{"compound": "Zn2CdSeTe2", "space_group": "#8", "method": "DFT (r2SCAN)", "electron effective mass [m_e]": 0.11}
{"compound": "ZrSrO3", "space_group": "#74", "system": "[010]–[001] shear strain: +1.2%", "method": "rigid-ion Morse (force field)", "elastic strain energy [meV atom⁻¹]": 0.441, "shear stress [GPa]": 0.834}
{"compound": "BiAgSeTe", "space_group": "#160", "system": "+2.4% biaxial strain in (11-20), no Poisson relaxation", "method": "DFT (PBEsol)", "reciprocal of the direction-averaged inverse hole effective mass [m_e]": 0.273, "elastic strain energy [meV atom⁻¹]": 6.947, "average of the two in-plane principal stresses (tension taken as positive) [GPa]": 1.552}
{"compound": "Mo2SeTe3", "space_group": "#156", "method": "rev-vdW-DF2", "reciprocal of the direction-averaged inverse hole effective mass [m_e]": 1.767}
{"compound": "HgMnSe2", "space_group": "#160", "method": "DFT (PBE)", "remark": "not the ground state", "ΔEf [eV atom⁻¹]": -0.29}
{"compound": "SnSiO4", "space_group": "P21/c", "system": "at 2.5 GPa", "method": "DFT (PBEsol)", "lattice constant a [Å]": 5.249, "lattice parameter b [Å]": 4.536, "cell length c [Å]": 5.261, "density [g cm⁻³]": 5.998, "mean nearest-neighbour (NN) spacing [Å]": 1.816, "shortest Si nearest-neighbour distance [Å]": 1.738}
{"compound": "Hf3SSe5", "space_group": "#156", "method": "PBE+D3(BJ)", "ΔEf [eV atom⁻¹]": -1.40}
{"compound": "L12 PdCu3", "space_group": "Pm-3m", "lab value": "volume = 12.56 Å³/atom (diffraction)", "method": "MACE-MPA-0 (machine-learned potential)", "volume per atom [Å³/atom]": 12.9}
{"compound": "TaYO4", "space_group": "#115", "system": "external pressure of 5 GPa", "lab value": "TaYO4 (C2/c) at ambient pressure: band gap = 5.0 eV (transmittance)", "method": "DFT (PBE)", "theoretical lowest direct band-gap energy E_dir [eV]": 2.740}
{"compound": "Ru2SrBaO6", "space_group": "#44", "method": "DFT (r2SCAN)", "magnetic moment [μ_B/atom]": 0.40}
{"compound": "CuBiBr2I2", "space_group": "P2/m", "method": "vdW-DF-C09", "remark": "doubtful: it includes the strain energy of another functional's geometry", "ΔEf [eV atom⁻¹]": -0.73}
{"compound": "NiLiAsO4", "space_group": "#82", "method": "DFT (PBE)", "density [g cm⁻³]": 3.674, "mean nearest-neighbour (NN) spacing [Å]": 1.807, "lattice constant a [Å]": 5.022, "cell length c [Å]": 7.332, "average Ni-site bond length (4 nearest neighbors) [Å]": 1.976}
{"compound": "Zn3S2Se", "space_group": "#156", "system": "biaxial ε∥ = -1%, (0001) plane", "method": "Stillinger-Weber (force field)", "elastic strain energy [meV atom⁻¹]": 1.711, "average of the two in-plane principal stresses (tension taken as positive) [GPa]": -1.335}
{"compound": "Na2NbSbO6", "space_group": "R-3", "method": "SevenNet-0 (machine-learned potential)", "polycrystalline shear modulus in the Voigt-Reuss-Hill approximation [GPa]": 71.32, "VRH-averaged elastic modulus E [GPa]": 181.6, "νH": 0.273, "polycrystalline longitudinal sound velocity [km s⁻¹]": 6.854, "polycrystalline transverse sound velocity [km s⁻¹]": 3.831, "Debye temperature derived from elastic moduli [K]": 551.7}
{"compound": "O3-ScNaO2", "system": "under uniaxial strain of -2.4% in the [0001] direction", "method": "mBJ", "theoretical lowest direct band-gap energy E_dir [eV]": 5.926}
{"compound": "PF4Br", "space_group": "P4/nmm", "system": "on the lattice of PF4I", "method": "DFT (LDA)", "remark": "doubtful", "reciprocal of the direction-averaged inverse hole effective mass [m_e]": 2.763}
{"compound": "Sn2GeO2", "space_group": "I-4m2", "method": "PBE+D3(BJ)", "ΔEf [eV atom⁻¹]": -0.49}
{"compound": "BiPbAu4", "space_group": "#216", "system": "biaxial ε∥ = -0.8%, (001) plane", "method": "DFT (PBE)", "volume per atom [Å³/atom]": 22.3}
{"compound": "SrBaO2", "space_group": "#123", "system": "external pressure of 12 GPa", "method": "DFT (PBE)", "volume per atom [Å³/atom]": 18.0}
{"compound": "MoWTe4", "system": "nanosheet", "method": "HSE06@PBE", "theoretical E_gap [eV]": 1.65}
{"compound": "GeSc2SeTe3", "space_group": "#44", "method": "DFT (r2SCAN)", "volume per atom [Å³/atom]": 28.1}
{"compound": "Ti4Si3Ge", "space_group": "P2/m", "system": "+1.6% uniaxial strain along [001], other dimensions held", "method": "DFT (PBEsol)", "mean nearest-neighbour (NN) spacing [Å]": 2.622, "shortest Ge nearest-neighbour distance [Å]": 2.668, "distance from germanium to the furthest atom in its first coordination sphere [Å]": 2.992}
{"compound": "Cu5CoSn2", "space_group": "Pmm2", "method": "DFT (PBE)", "density [g cm⁻³]": 8.978, "mean nearest-neighbour (NN) spacing [Å]": 2.606, "lattice constant a [Å]": 4.311, "lattice parameter b [Å]": 5.387, "cell length c [Å]": 4.891, "average Co-site bond length (12 nearest neighbors) [Å]": 2.707}
{"compound": "ScLuSi2O7", "space_group": "C2", "method": "DFT (PBE)", "electron effective mass [m_e]": 2.14}